Compound & Space group & Case & lab value & Method & Remark & Result \\
\hline
Cu2InGaS4 & I-42m, tetragonal & - & - & evGW@r2SCAN & - & calculated maximum bandgap in the neighbourhood of the Fermi energy 1.116 eV; calculated gap between the highest occupied and lowest unoccupied levels 1.116 eV \\
ZrIn3 & I4/mmm & (100) surface, 6.3 Å film & - & CHGNet 0.3.0 (machine-learned potential) & - & surface formation energy 0.49 J/m2 \\
HfPd4Zn5 & P4/mmm, tetragonal & (1 0 1) surface, film 9.1 angstroms in thickness & - & PET-MAD-S 1.6 (machine-learned potential) & - & surface formation energy 1.64 J/m2 \\
CdI2-type hafnium(IV) telluride & - & Ni_Hf, site fraction 1/9 & - & r²SCAN & - & average DOS within approximately ±0.4 eV of the Fermi level 0.295 states/eV per atom \\
Au5Ag2 & C2/c, monoclinic & (1 1 0) surface, film 9.3 angstroms in thickness & - & r²SCAN & - & mean nearest-neighbour distance 2.795 Å; film thickness measured between the outermost atomic centers 8.521 Å; min. internuclear distance 2.748 Å \\
bismuth orthotantalate & Pnc2, orthorhombic & Ga_Bi, site fraction 1/4 & - & r2SCAN+D3(BJ)-ATM & - & substitution energy -0.80 eV \\
Mo2Se3Te & R3m, rhombohedral & V_Se[0] (site 3 of 3), supercell of 24 atoms & Mo2Se3Te (alloy, P63/mmc): optical gap = 1.42 eV (1 layer, photoluminescence peak) & HSE & - & calculated maximum bandgap in the neighbourhood of the Fermi energy 0.375 eV; calculated gap between the highest occupied and lowest unoccupied levels 0.375 eV \\
CaLa & P4/nmm, tetragonal & - & - & GGA-PBEsol & - & average DOS within approximately ±0.2 eV of the Fermi level 1.277 states/eV per atom \\
VCr & Fd-3m, cubic & (1 1 1) surface, film 6.6 angstroms in thickness & - & LDA & - & vacuum work function 4.27 eV \\
Ag4Cu3 & I4mm, tetragonal & V_Ag[0] (next to 8 Ag and 5 Cu), supercell of 35 atoms & - & HSE & - & average DOS within approximately ±0.4 eV of the Fermi level 0.233 states/eV per atom \\
YTe2 & P4/nmm, tetragonal & V_Te[0] (5-fold site), supercell of 24 atoms & - & GGA-PBEsol & - & average DOS within approximately ±0.4 eV of the Fermi level 0.343 states/eV per atom \\
Ti4Nb3N7 & C2/m, monoclinic & V_N[0] (site 4 of 4), 42-atom cell, μi = μi(pure element) & - & GGA-PBEsol & - & formation enthalpy 2.42 eV \\
Ca2FeSbO6 & P21/c & neutral Fe vacancy, 40-atom cell & - & HSE & not the ground state & avg. 1NN radial relaxation around the defect (+ outward, − inward) 0.107 Å; maximum host-atom displacement 0.317 Å \\
Cs2LuAgCl6 & Fm-3m, cubic & V_Lu[0], supercell of 40 atoms & - & PBEsol+D3 & doubtful: the moment doesn't fit the electron count, so bands are partly filled on this k-mesh & calculated maximum bandgap in the neighbourhood of the Fermi energy 3.701 eV; calculated gap between the highest occupied and lowest unoccupied levels 0.000 eV \\
IrBiP & P21/c & (110) surface, 8.6 Å film & - & PET-OMat-S (machine-learned potential) & - & surface formation energy 1.10 J/m2 \\
AuSnSb2 & Cmmm & (100) surface, 8.8 Å film & - & vdW-DF3-opt2 & doubtful: it includes the strain energy of another functional's geometry & surface formation energy 0.58 J/m2 \\
Mn2FeC6N6 & P-31m, trigonal & N_C[0], 30-atom cell, μi = μi(pure element) & - & r²SCAN & doubtful: it includes the strain energy of another functional's geometry & formation enthalpy 1.62 eV \\
Sr2GeS4 & P2_1/m, monoclinic & Lu_Sr (site 2 of 2), site fraction 1/8 & - & SCAN0 & doubtful & calculated maximum bandgap in the neighbourhood of the Fermi energy 1.815 eV; calculated gap between the highest occupied and lowest unoccupied levels 1.815 eV \\
epsilon1-Cu3Ge & Pmmn & - & - & r²SCAN & - & volume 12.4 Å³ per atom \\
Cs2PdH4 & P42/mnm & - & - & HSE & - & calculated lowest direct bandgap 4.173 eV \\
Zn3Cd5S8 & Pm, monoclinic & - & - & HSE & - & CdS–ZnS mixing energy (R3m endmembers as reference) 16.54 meV/atom \\
MgCdS2 & Pna2_1, orthorhombic & (0 1 0) surface, film 12.2 angstroms in thickness & - & HSE & - & calculated bandgap 3.54 eV \\
Y5Sc3Sb8 & R-3m, rhombohedral & V_Sb[0] (next to 3 Sc and 3 Y), 32-atom cell, μi = μi(pure element) & - & r²SCAN & - & formation enthalpy 3.42 eV \\
SrPdAgAs2 & P4/nmm & (100) surface, 4.4 Å film & - & vdW-DF & - & vacuum work function 3.68 eV \\